Simulation summary

crystal, symmetry, case, theory, remark, result, experimental value
HfTa4C5 (tetratantalum hafnium pentacarbide), "R-3m, #166", -, LDA, -, DOS within ~0.2 eV of E_F 0.271 states/eV per atom, -
B2NAs, "P-4m2, #115", under biaxial strain of +0.5% in the (110) plane, HSE06, -, theoretical minimum direct band gap 0.911 eV, -
cubic BTO, -, -, GW (G₀W₀@PBE), -, theoretical minimum direct band gap 3.218 eV, "band gap = 3.41 eV (thermal gap from high-temperature equilibrium conductivity (above 600 C), conductivity minimum vs PO2)"
vacancy-ordered double perovskite rubidium hexachlorotellurate, "Fm-3m, #225", under biaxial strain of -1.2% in the (001) plane, GLLB-SC, -, average electron effective mass 0.77 m_0, -
CaMg2PBi, "P3m1, #156", under biaxial strain of +3.6% in the (11-20) plane, PBE, doubtful: the gap is so narrow that the bands may be inverted, hole effective mass (harmonic mean over directions) 0.169 m_0, -
ZrGeO4 (zirconium germanate), "I-4m2, #119", -, revPBE, -, average electron effective mass 0.63 m_0, -
SiGe, "Pmma, #51", under biaxial strain of +1% in the (001) plane, PET-OMat-S (machine-learned potential), -, cell volume per atom 22.2 Å3/atom, -
ZnGeN2 (zinc germanium nitride), "P3m1, #156", -, LAK, -, cell volume per atom 12.1 Å3/atom, ZnGeN2 (Pna21): volume = 11.40 Å³/atom (diffraction)
CdHgH3F, "Amm2, #38", -, LDA, doubtful: it includes the strain energy of another functional's geometry, ΔE_f -0.28 eV atom⁻¹, -
HfZrN2, "P-6m2, #187", -, SevenNet-0 (machine-learned potential), without LO-TO splitting, highest optical phonon frequency at Γ 620 1/cm, -
CsSnClI2, "Pmmm, #47", -, PBEsol, -, cell volume per atom 40.6 Å3/atom, -
zircon (ZrSiO4), -, "under uniaxial strain of -4.5% in the [110] direction, other dimensions fixed", PBE, -, E_strained − E_unstrained 21.03 meV per atom; σ_uniaxial (tensile > 0) -13.39 GPa, -
cubic germanium telluride, -, -, LDA, -, bulk modulus B_0 58 GPa, GeTe (R3m): bulk modulus = 35 GPa (synchrotron powder XRD in a diamond anvil cell)
InScMn2O6, "P-3m1, #164", spin-unpolarized, optB88-vdW, -, theoretical energy gap 0.00 eV, -
MoS2 (molybdenum disulphide), -, "nanosheet, biaxial in-plane strain ε = +2%", REBO (force field), without LO-TO splitting, highest optical phonon frequency at Γ 497 1/cm, -
K2Mn3PdO6, "R-3m, #166", -, PBE+U, -, ΔE_f -1.55 eV atom⁻¹, -